tetragonal Pt4Ru (space group I4/m) was studied in r2SCAN, where its unit-cell parameter a equals 6.181 angstrom and its unit cell dimension c equals 3.902 angstrom.
A P_Mg center (site 1 of 2) in β-MoMgO4 (space group C2/m) (25% P substitution) was studied in HSE06, where its unit-cell parameter a equals 10.18 angstrom, its lattice parameter b equals 9.745 angstrom, its unit cell dimension c equals 7.041 angstrom, its ⟨d⟩ from the doped site to its 6 NNs equals 2.325 angstrom and its relative change in volume per atom equals 3.514 %.
A Cu_Mn center in tetragonal Pd6MnSc (space group P4/mmm) (1 of 4 replaced) was studied in r2SCAN, where its unit-cell parameter a equals 3.935 angstrom, its unit cell dimension c equals 7.892 angstrom, its ⟨d⟩ from the doped site to its 12 NNs equals 2.754 angstrom and its relative change in volume per atom equals -0.508 %.
Within r2SCAN, monoclinic GaIn3Te3S (space group Cm) is found to have a unit-cell parameter a of 6.830 angstrom, a lattice parameter b of 11.97 angstrom and a unit cell dimension c of 6.905 angstrom.
A Cd_Ca center in monoclinic LaCaN4 (space group C2) (1 of 4 replaced) was studied in r2SCAN, where its unit-cell parameter a equals 6.526 angstrom, its lattice parameter b equals 4.031 angstrom, its unit cell dimension c equals 6.609 angstrom, its ⟨d⟩ from the doped site to its 10 NNs equals 2.687 angstrom and its relative change in volume per atom equals 0.926 %.
Within r2SCAN+D3(BJ), Se (space group P212121) is found to have a unit-cell parameter a of 6.387 angstrom, a lattice parameter b of 7.377 angstrom and a unit cell dimension c of 10.88 angstrom.
Within r2SCAN, an Y_Sc center in rhombohedral BiScMg2O6 (space group R3) (1 of 7 replaced) is found to have a unit-cell parameter a of 5.311 angstrom, a unit cell dimension c of 14.27 angstrom, a ⟨d⟩ from the doped site to its 6 NNs of 2.244 angstrom and a relative change in volume per atom of 0.858 %.
Within r2SCAN+rVV10, an Ir_Hf center in CdI2-type HfS2 (1 of 9 replaced) is found to have a unit-cell parameter a of 3.588 angstrom, a unit cell dimension c of 5.877 angstrom, a ⟨d⟩ from the doped site to its 6 NNs of 2.433 angstrom and a relative change in volume per atom of -2.374 %.
A Ga_Cd center (next to 1 Se and 5 Te) in tetragonal Cd2SeTe (space group P4/nmm) (6.25% Ga substitution) was studied in r2SCAN+rVV10, where its unit-cell parameter a equals 4.132 angstrom, its unit cell dimension c equals 11.83 angstrom, its ⟨d⟩ from the doped site to its 6 NNs equals 2.924 angstrom and its relative change in volume per atom equals -0.450 %.
Within r2SCAN, a Sn_Pb center in orthorhombic PbCaBa (space group Pnma) (1 of 8 replaced) is found to have a unit-cell parameter a of 8.938 angstrom, a lattice parameter b of 5.357 angstrom, a unit cell dimension c of 9.720 angstrom, a ⟨d⟩ from the doped site to its 9 NNs of 3.563 angstrom and a relative change in volume per atom of -0.248 %.
orthorhombic Ga3InPSb3 (space group Amm2) was studied in r2SCAN, where its unit-cell parameter a equals 4.302 angstrom, its lattice parameter b equals 8.565 angstrom and its unit cell dimension c equals 12.16 angstrom.
Within r2SCAN+D3(BJ), SrBi2O4 (space group C2/m) is found to have a unit-cell parameter a of 19.27 angstrom, a lattice parameter b of 4.329 angstrom and a unit cell dimension c of 6.036 angstrom. In experiments on it, a = 19.301, b = 4.356, c = 6.105 Å (X-ray powder diffraction, on the paper's own axes).
Within r2SCAN, a Se_Sb center (next to 3 Al and 1 Ga) in triclinic AlGa6As5Sb2 (space group P1) (1 of 6 replaced) is found to have a unit-cell parameter a of 4.110 angstrom, a lattice parameter b of 4.107 angstrom, a unit cell dimension c of 23.56 angstrom, a ⟨d⟩ from the doped site to its 4 NNs of 2.566 angstrom and a relative change in volume per atom of -0.274 %.
Within HSE06, Lu2TiO5 (space group Cmcm) is found to have a unit-cell parameter a of 4.003 angstrom, a lattice parameter b of 10.77 angstrom, a unit cell dimension c of 10.31 angstrom, a crystal density of 7.136 g cm⁻³, a ⟨d_NN⟩ of 2.008 angstrom and a minimum nearest-neighbour distance of 1.845 angstrom.
Within r2SCAN, a Sc_Ti center in tetragonal In2Cu4TiMg (space group P4/mmm) (1 of 4 replaced) is found to have a unit-cell parameter a of 4.443 angstrom, a unit cell dimension c of 6.255 angstrom, a ⟨d⟩ from the doped site to its 8 NNs of 2.745 angstrom and a relative change in volume per atom of 1.109 %.
Within r2SCAN, a Si_Pd center in B2 InPd (1 of 16 replaced) is found to have a unit-cell parameter a of 3.278 angstrom, a ⟨d⟩ from the doped site to its 8 NNs of 2.898 angstrom and a relative change in volume per atom of 0.944 %.